First-principles data

crystal & symmetry & case & method & remark & result & lab value \\
\hline
ordered PbSe0.25Te0.75 & R-3m & - & r²SCAN & - & volume 33.4 Å³/atom & - \\
ordered KBa0.5Sr0.5Sb & P-4m2 & - & PBEsol & - & bulk modulus 22 GPa & - \\
ordered AlP0.8Sb0.2 & R3m & - & r²SCAN & - & lowest optical phonon at the zone centre (negative if imaginary) 53.39 cm⁻¹; mean lattice thermal conductivity at 300 K 36.41 W/(m K); lattice thermal conductivity across the c axis at 300 K 48.37 W/(m K); mean lattice thermal conductivity at 300 K with a single isotope of each element 36.71 W/(m K) & - \\
Cd2Zn5STe6 & R3m & - & PBEsol & doubtful & lattice thermal conductivity along the c axis at 300 K 1.708 W/(m K) & - \\
InGa2Ge & P4/mmm & - & r²SCAN & doubtful & lowest optical phonon at the zone centre (negative if imaginary) -45.30 cm⁻¹ & - \\
W3Al5 & Pmmm & - & TM & - & density of states within about 0.2 eV of the Fermi level 0.493 states/eV per atom & - \\
InO & I4/mmm & - & LDA (VWN) & - & theoretical band gap 0.41 eV & - \\
SrAl4S7 & C2/c & +2% uniaxial strain along [010], other dimensions held & r²SCAN & - & lowest optical phonon at the zone centre (negative if imaginary) 43.01 cm⁻¹; mean electronic relative permittivity 4.084; long-wavelength refractive index (mean over directions) 2.021 & - \\
Zr3Zn & I4/mmm & - & PET-OMAD-S (machine-learned potential) & - & formation energy -0.13 eV/atom & - \\
Nb2Cr3Mo & R-3m & +1% biaxial strain in the (0001) plane & PET-OMat-S (machine-learned potential) & - & energy relative to the unstrained cell 2.567 meV/atom; mean in-plane stress, positive in tension 2.739 GPa & - \\
HgBe4S5 & I-4m2 & - & r²SCAN+D4 & - & mean electronic relative permittivity 5.658; long-wavelength refractive index (mean over directions) 2.379; birefringence (extraordinary less ordinary index) 0.056 & - \\
ordered PtSSe0.5Te0.5 & Pm & +2.25% shear strain between [010] and [100] & r²SCAN+D3(BJ) & - & density of states within about 0.2 eV of the Fermi level 0.178 states/eV per atom; energy relative to the unstrained cell 1.191 meV/atom; shear stress 0.812 GPa & - \\
TiIn3 & I4/mmm & - & PET-MAD-S 1.6 (machine-learned potential) & - & elastic constant C44 39.58 GPa; Poisson's ratio (Hill average) 0.261; longitudinal speed of sound in a polycrystal 4.008 km/s; transverse speed of sound in a polycrystal 2.279 km/s; elastic Debye temperature 273.4 K & - \\
BaIn2SnO6 & R3 & - & PBEsol & - & elastic Debye temperature 377.4 K & - \\
CdBi2Te2Se2 & C2 & - & r²SCAN & - & formation energy -0.28 eV/atom & - \\
In2Al5N4As3 & Cm & on the lattice of In2Ga5N4As3 & HSE06 & - & theoretical band gap 0.00 eV & - \\
scheelite-type BaMoO4 & I41/a & +1.6% uniaxial strain along [100] & r²SCAN & - & volume 16.8 Å³/atom & unstrained BaMoO4 (I41/a): volume = 16.67 Å³/atom (298 K, diffraction) \\
Li3YAs2 & P-3m1 & - & optB88-vdW & - & formation energy -1.10 eV/atom & - \\
Nb5Ti & C2/m & - & HSE06 & - & formation energy 0.04 eV/atom & - \\
LiTl4Br3I2 & C2/m & - & PBEsol & - & lowest optical phonon at the zone centre (negative if imaginary) -100.8 cm⁻¹; mean electronic relative permittivity 5.403; long-wavelength refractive index (mean over directions) 2.324 & - \\
LaCoAl5 & P4/mmm & - & r²SCAN & - & density 4.277 g/cm³; mean distance to the nearest neighbour 2.645 Å; lattice constant a 4.278 Å; lattice constant c 7.057 Å; mean distance from the La site to its 12 nearest neighbours 3.077 Å & - \\
Zr2O & Pnnm & - & HSE12s & - & density of states within about 0.2 eV of the Fermi level 0.296 states/eV per atom & - \\
KAgO2 & C2/m & - & PBEsol+D3 & doubtful: it relaxed to a cell whose proportions differ from the given one's by over 8% & hole mass (harmonic mean over directions) 1.672 m_e; shear modulus (Hill average) 23.61 GPa; Young's modulus (Hill average) 61.59 GPa; Poisson's ratio (Hill average) 0.304; longitudinal speed of sound in a polycrystal 4.146 km/s & - \\
PtS2Cl2 & C2/m & - & rev-vdW-DF2 & - & formation energy -0.52 eV/atom & - \\